Simulation summary

| compound | space group | method | result | expt. |
|---|---|---|---|---|
| GeMn | P6/mmm | r²SCAN+rVV10 | computed band gap Eg 0.00 eV | GeMn (P213): band gap 0 eV (a metal, no gap) |
| Ta3W | Immm | AM05 | electronic density of states near the Fermi level (within about 0.4 eV) 1.074 states/eV per atom | - |